Computed values

We ran HLE17 on the (110) surface of Cs2NaScH6 (Fm-3m) (9.4 Å film) and found that its conduction band minimum below the vacuum level is 2.98 eV.

When neutral interstitial H (H_i) in ScVCr2O6 (R3) (40-atom cell) is calculated with DFT (PBEsol), the mean density of states in a window of roughly ±0.4 eV centred on E_F is 0.315 states/eV per atom, the spin polarisation in the vicinity of the Fermi level is -87.68 %, the total spin magnetic moment of the cell is 15 μB and the maximum local spin moment is 2.321 μB.

We ran DFT (PBEsol) on the (11-20) face of Hf6SnC (R-3) (8.5 Å film) and found that its E_vac − E_F is 3.66 eV.

We ran DFT (PBEsol) on Hf3TiPd2 (P4mm) (remark: without LO-TO splitting) and found that its highest-frequency Γ mode without LO–TO splitting is 255 cm^-1.

When substitutional Hg on the In site (Hg_In) in Zn2InPN4 (Pmn21) (1 in 4) is calculated with r2SCAN meta-GGA, the total spin magnetic moment of the cell is 0.928 μB and the maximum local spin moment is 0.132 μB.

When Fe6Co2Pd3Ni (P4mm) is calculated with HSE06 hybrid DFT, the mean density of states in a window of roughly ±0.4 eV centred on E_F is 0.360 states/eV per atom, the spin polarisation in the vicinity of the Fermi level is -44.59 % and the maximum local spin moment is 3.448 μB.

We ran HSE06 hybrid DFT on the (100) face of sodium iodate (NaIO3) (Pnma) (9.6 Å film) and found that its computed smallest direct gap is 5.094 eV.

When a neutral missing Al atom (V_Al) (next to 1 Al) in Ca5Al4 (C2/m) (36-atom cell, Al-rich) is calculated with r2SCAN+rVV10 (remark: doubtful: it includes the strain energy of another functional's geometry), the E_form is 0.85 eV.

We ran HSE06 hybrid DFT on La2TeS2 (Fddd) and found that its mixing energy relative to La2Te3 and La2S3 in the Fddd structure is -12.45 meV per atom.

When substitutional Ag on the Ru site (Ag_Ru) (next to 6 Co and 6 Ru) in RuCo (R-3m) (6.25% Ag) is calculated with r2SCAN+rVV10, the mean density of states in a window of roughly ±0.4 eV centred on E_F is 1.012 states/eV per atom, the spin polarisation in the vicinity of the Fermi level is -22.41 %, the total spin magnetic moment of the cell is 40.07 μB and the maximum local spin moment is 2.064 μB.

When Fe5Al4Si (P4/mmm) is calculated with r2SCAN meta-GGA (remark: doubtful: it relaxed to a cell whose proportions differ from the given one's by over 8%), the V/N is 11.9 Å³ per atom.

We ran TASK on the (010) face of Ga2AlP2Sb (Cm) (8.0 Å film) and found that its IP is 5.43 eV.

We ran HSE06 hybrid DFT on Hf2ZrAlN (Cmc21) and found that its mean density of states in a window of roughly ±0.4 eV centred on E_F is 0.381 states/eV per atom and its mixing energy relative to Hf3AlN and Zr3AlN in the Cmcm structure is -2.004 meV per atom.

We ran vdW-DF-cx on the (010) surface of Ba3LaO4 (C2/m) (9.4 Å film) and found that its mean density of states in a window of roughly ±0.2 eV centred on E_F is 0.337 states/eV per atom.

We ran DFT (PBEsol) on substitutional Se on the O site (Se_O) (site 1 of 2) in hexagonal barium titanate (1 in 18) and found that its substitution energy E_sub is 4.55 eV.

When a substitutional Cu atom (Cu_Sn) in alpha-tin (Fd-3m) (1 in 32) is calculated with r2SCAN+rVV10 (remark: doubtful), the substitution energy E_sub is 1.47 eV.

We ran HSE06 hybrid DFT on the (10-10) surface of Pt8Ag (P-31m) (8.3 Å film) and found that its E_vac − E_F is 5.36 eV.

We ran PET-MAD-S 1.6 (machine-learned potential) on substitutional Y on the Sr site (Y_Sr) (3-fold site) in Sr5Bi3 (P63/mcm) (1 in 20) and found that its substitution energy E_sub is 0.93 eV.

We ran HSE06 hybrid DFT on substitutional Ru on the Fe site (Ru_Fe) in D019 Fe3Ge (P63/mmc) (1 in 18) (remark: doubtful: the cells may differ in a second way, such as a distortion that only some of them made, so their differences needn't come from the stated change) and found that its mean density of states in a window of roughly ±0.4 eV centred on E_F is 0.348 states/eV per atom, its spin polarisation in the vicinity of the Fermi level is -25.48 %, its total spin magnetic moment of the cell is 50.06 μB and its maximum local spin moment is 3.120 μB.

We ran DFT (PBEsol) on the (110) surface of Mg2Y3Ag (P4/mmm) (10.4 Å film) and found that its specific surface energy is 1.09 J m-2.

When K5AuI4 (I4/mmm) is calculated with r2SCAN+D3(BJ)-ATM+SOC, the computed band gap E_g is 3.29 eV.

We ran DFT (PBEsol) on the (110) surface of In2SnS (I-42d) (4.4 Å film) and found that its conduction band minimum below the vacuum level is 3.71 eV.

When lithium orthoniobate (Li3NbO4) (I-43m) is calculated with HSE06 hybrid DFT, the lattice parameter along the a axis is 8.385 Å. Experimentally, it has a = 8.412 Å (295 K, diffraction).

We ran r2SCAN meta-GGA on the (10-11) face of Rh2Pd3 (R-3m) (9.4 Å film) and found that its mean density of states in a window of roughly ±0.2 eV centred on E_F is 1.575 states/eV per atom.